DFT results

r²SCAN+rVV10 gives RbLi2As (Pmmn) a volume of 25 Å³ per atom.
r2SCAN predicts that orthorhombic NaCuMnSe2S (Cmcm) has a volume of 19 Å³ per atom.
r2SCAN predicts that hexagonal LaMn3Ge2 (P63/mmc) has a volume of 19 Å³ per atom.
r²SCAN+U predicts that KNa2CoO4 (I-42m) has a volume of 15 Å³ per atom.
r2SCAN predicts that cubic Sc6Mg2N (Fm-3m) has a volume of 21 Å³ per atom.
r²SCAN+rVV10 gives BeIn2Po4 (I-4) a volume of 34 Å³ per atom.
r2SCAN gives cubic LiRh2Ge (Fm-3m) a volume of 13 Å³ per atom.
r2SCAN gives orthorhombic CaInF5 (Immm) a volume of 17 Å³ per atom.
r2SCAN gives MgPtSn (F-43m) a volume of 21 Å³ per atom.
r²SCAN+rVV10 predicts that monoclinic PdNpCl6 (C2/m) has a volume of 27 Å³ per atom.
r²SCAN+rVV10 predicts that CsRbAu2Se2 (Amm2) has a volume of 33 Å³ per atom.
r2SCAN gives rhombohedral CsZn2In2F7 (R32) a volume of 20 Å³ per atom.
r2SCAN predicts that Pb3Gd8O8 (C2/m) has a volume of 20 Å³ per atom.
r²SCAN+rVV10 predicts that triclinic C19H16N2O4 (P1) has a volume of 9 Å³ per atom. Experimentally, it has a volume of 9.48 Å³/atom (298 K, diffraction).
r²SCAN+U predicts that trigonal MnPaAsO6 (P-31c) has a volume of 12 Å³ per atom.
r²SCAN+rVV10 gives K3SnAs3 (Cm) a volume of 31 Å³ per atom.
r²SCAN+U+rVV10 predicts that monoclinic V2O2(OH)3 (Cm) has a volume of 9 Å³ per atom.
r2SCAN gives ScV3B8 (P6/mmm) a volume of 8 Å³ per atom.
r²SCAN+rVV10 gives rhombohedral Na3Y3HfSe8 (R-3m) a volume of 26 Å³ per atom.
r2SCAN gives tetragonal CoRhP (P4/nmm) a volume of 12 Å³ per atom.
r2SCAN predicts that monoclinic FrRu(SO4)2 (C2/m) has a volume of 16 Å³ per atom.
r²SCAN+rVV10 gives triclinic C10H12CdN10O12 (P-1) a volume of 9 Å³ per atom. Measurements on C10H12CdN10O12 (P-1) find a volume of 10.02 Å³/atom (295 K, diffraction).
r2SCAN predicts that Sr2Pd3CuZn4 (P-4m2) has a volume of 20 Å³ per atom.
r2SCAN predicts that cubic Ir6Al2B (Fm-3m) has a volume of 14 Å³ per atom.
r2SCAN gives tetragonal Ta2Cr (I4/mmm) a volume of 16 Å³ per atom.
r²SCAN+rVV10 gives rhombohedral CsNpI6 (R-3m) a volume of 46 Å³ per atom.
r²SCAN+U predicts that orthorhombic VW4O12 (Fmmm) has a volume of 12 Å³ per atom.
r²SCAN+rVV10 predicts that La4GeP2S (P2/m) has a volume of 28 Å³ per atom.
r2SCAN predicts that rhombohedral ordered Hg0.25Zn0.75CO3 (R32) has a volume of 10 Å³ per atom.
r2SCAN gives tetragonal Nb2VFe5B2 (P4/mbm) a volume of 11 Å³ per atom.
r2SCAN gives rhombohedral Ni3Sn4 (R-3m) a volume of 18 Å³ per atom. In the lab, Ni3Sn4 (C2/m) shows a volume of 17.86 Å³/atom (diffraction).
r²SCAN+rVV10 gives monoclinic K2InBiO (P21/m) a volume of 30 Å³ per atom.